Simulation summary

We ran PBE0@PBE on anti-Ruddlesden-Popper Ca4Sb2O (I4/mmm) (biaxially strained by -1% in the (001) plane) and found that its calculated electronic band gap is 2.34 eV.
We ran PBEsol on BiInO2Se (P2/m) (under an applied pressure of 10 GPa) and found that its volume per atom is 17.2 Å³ per atom.
We ran MACE-MPA-0 (machine-learned potential) on BaSrHfTiO6 (P42/mmc) (remark: without LO-TO splitting) and found that its maximum zone-center phonon frequency (no LO-TO splitting) is 822 1/cm.
We ran r2SCAN on Ti2NbGe6 (C222) (-3% biaxial strain in the (010) plane) and found that its volume per atom is 15.2 Å³ per atom.
When Pb4SnSe4Te (R3m) (-2.25% biaxial strain in the (0001) plane, other dimensions held) is calculated with LDA, the total energy per atom referenced to zero strain is 11.79 meV/atom and the average in-plane stress (σ_xx + σ_yy)/2 (tensile > 0) is -3.096 GPa.
We ran HSE06@PBE on PbSi4C7 (P-6) (uniaxially strained by +0.75% along [1-100]) and found that its calculated minimum direct energy gap is 0.707 eV.
When BaPI (Cc) is calculated with PW91, the formation energy is -0.94 eV/atom.
We ran PBE on Mg2AgCd (Fm-3m) and found that its mean density of states in a window of roughly ±0.2 eV centred on E_F is 0.275 states/eV per atom and its average Fermi velocity is 12.62 10⁵ m/s.
When unstrained MgSiO3 (R-3) is measured, the volume is 8.75 Å³/atom (diffraction). When akimotoite (MgSiO3) (R-3) (biaxially strained by -1.5% in the (0001) plane) is calculated with r2SCAN, the volume per atom is 8.5 Å³ per atom.
We ran GFN1-xTB (tight binding) on Al5P2As3 (Imm2) and found that its compression modulus is 68 GPa.
When Na2Mg2CS (P4mm) (biaxially strained by +1.5% in the (001) plane) is calculated with HSE06@PBE, the calculated electronic band gap is 1.24 eV.
When CoZnTe2 (P-4m2) (ε_biax = +3% in the (001) plane, all other strains zero) is calculated with BLYP, the maximum site-projected spin moment is 1.930 μB.